Calculated properties

IrPd (P4/mmm) was studied in r²SCAN, where its density of states within about 0.4 eV of the Fermi level equals 1.240 states/eV per atom and its energy of mixing from Pd and Ir in the Fm-3m structure equals 188.4 meV/atom.
VZrC2 (P-6m2) (in the VTaC2 lattice) was studied in PBE, where its density of states within about 0.2 eV of the Fermi level equals 0.304 states/eV per atom and its mean Fermi velocity equals 4.525 10⁵ m/s.
Within PBEsol, lithium fluoride is found to have a lattice constant a of 4.006 Å, a density of 2.679 g/cm³ and a mean distance to the nearest neighbour of 2.003 Å. When it is measured, a = 4.03 Å (298 K, x-ray diffraction) and the density is 2.639 g/cm³ (single crystal, 298 K).
Within PBEsol, antifluorite potassium sulfide (+3% [111] uniaxial strain, lateral dimensions fixed) is found to have a calculated smallest direct gap of 2.444 eV.
AlB2-type niobium diboride was studied in PBEsol, where its elastic constant C33 equals 450.2 GPa, its elastic constant C44 equals 232.8 GPa, its highest zone-centre vibration of the computed cell equals 795.0 cm⁻¹, its Poisson's ratio (Hill average) equals 0.217, its longitudinal speed of sound in a polycrystal equals 9.164 km/s and its transverse speed of sound in a polycrystal equals 5.511 km/s.
Within r²SCAN, PtCu (P-6m2) is found to have a mean Fermi velocity of 7.891 10⁵ m/s, a Drude plasma energy (mean over directions) of 7.103 eV, a Drude plasma energy (in the basal plane) of 7.893 eV, a Drude plasma energy (along c) of 5.173 eV, a resistivity times mean free path, ρλ (mean over directions) of 8.155 10⁻¹⁶ Ω m² and a resistivity times mean free path, ρλ (in the basal plane) of 6.787 10⁻¹⁶ Ω m².
zinc-blende ZnSe (F-43m) was studied in PBEsol, where its hole mass (harmonic mean over directions) equals 0.217 m_e, its shear modulus (Hill average) equals 28.72 GPa, its Young's modulus (Hill average) equals 75.18 GPa, its elastic constant C11 equals 89.24 GPa and its elastic constant C12 equals 53.68 GPa. Experimentally, it has a hole mass of 0.6 m_e (zincblende), a shear modulus of 29.1 GPa, a Young's modulus of 67 GPa (polycrystal, standard CVD), a C11 of 81 GPa (cubic, 293 K) and a C12 of 49.8 GPa (cubic).
Within PBEsol, LaAgPb2 (P4/nmm) is found to have a calculated band gap of 0.00 eV.
Within PBEsol, h-ScN (P63/mmc) is found to have a hole mass (harmonic mean over directions) of 0.334 m_e, a shear modulus (Hill average) of 71.00 GPa, a Young's modulus (Hill average) of 187.2 GPa, a highest zone-centre vibration of the computed cell of 625.7 cm⁻¹ and a Poisson's ratio (Hill average) of 0.318.
wurtzite boron phosphide (+0.8% (11-20) biaxial strain) was studied in PBE+rVV10L, where its volume equals 11.9 Å³ per atom. In the lab, unstrained BP (F-43m) shows a volume of 11.68 Å³/atom (diffraction).
Within PBE, cubic sodium selenoantimonate (+0.5% (001) biaxial strain) is found to have a calculated band gap of 1.07 eV.
Within PBEsol, cubic magnesium stannide (+3% (001) biaxial strain) is found to have a volume of 26.5 Å³ per atom. In experiments on unstrained Mg2Sn (Fm-3m), the volume is 25.73 Å³/atom (diffraction).
Within PET-OMat-S+D3(BJ) (machine-learned potential), GaAlN2 (R3m) is found to have a volume of 11.0 Å³ per atom.
Within HSE06+D3(BJ), wurtzite InN (P63mc) (-1.6% biaxial strain in the (0001) plane) is found to have a calculated smallest direct gap of 0.715 eV. Experimentally, unstrained InN (wurtzite, P63mc) has a band gap of 0.7 eV (298 K, approximate).
Within PBEsol, B2 MgSc is found to have a density of states within about 0.2 eV of the Fermi level of 1.219 states/eV per atom, a Drude plasma energy (mean over directions) of 4.295 eV and a resistivity times mean free path, ρλ (mean over directions) of 9.924 10⁻¹⁶ Ω m².
Within HSE06@PBE, ZnSiN2 (R-3m) is found to have a calculated band gap of 3.65 eV.
rock-salt SrS (Fm-3m) was studied in PBE, where its Poisson's ratio (Hill average) equals 0.228, its longitudinal speed of sound in a polycrystal equals 5.065 km/s, its transverse speed of sound in a polycrystal equals 3.008 km/s and its elastic Debye temperature equals 327.5 K.
Pt3Ga (I4/mcm) was studied in LDA, where its density of states within about 0.4 eV of the Fermi level equals 0.540 states/eV per atom.
B2 CaCd (Pm-3m) was studied in r²SCAN, where its density of states within about 0.2 eV of the Fermi level equals 0.599 states/eV per atom, its mean Fermi velocity equals 7.875 10⁵ m/s, its Drude plasma energy (mean over directions) equals 6.489 eV and its resistivity times mean free path, ρλ (mean over directions) equals 10.57 10⁻¹⁶ Ω m².
Within PBEsol, cubic lanthanum dihydride (+3% (001) biaxial strain) is found to have a volume of 14.9 Å³ per atom. In the lab, unstrained LaH2 (Fm-3m) shows a volume of 15.17 Å³/atom (diffraction).
spinel MgGa2O4 (Fd-3m) was studied in PBE, where its calculated band gap equals 3.34 eV.
Within PBEsol, rock-salt SrTe (Fm-3m) is found to have a shear modulus (Hill average) of 21.80 GPa, a Young's modulus (Hill average) of 54.34 GPa, an elastic constant C11 of 86.43 GPa, an elastic constant C12 of 10.37 GPa, an elastic constant C44 of 14.75 GPa and a Poisson's ratio (Hill average) of 0.246.
Within GW (G₀W₀@PBE), gallium phosphide is found to have a calculated smallest direct gap of 2.798 eV. In the lab, GaP (F-43m) shows a smallest direct gap of 2.78 eV (298 K, at zone centre).
Within PBEsol, iron pyrite (FeS2) is found to have a lowest optical phonon at the zone centre (negative if imaginary) of 221.9 cm⁻¹, a mean lattice thermal conductivity at 300 K of 51.00 W/(m K) and a mean lattice thermal conductivity at 300 K with a single isotope of each element of 55.30 W/(m K). Experiment gives FeS2 (Pa-3) a thermal conductivity of 38.9 W/(m K) (pyrite, single crystal, 295 K).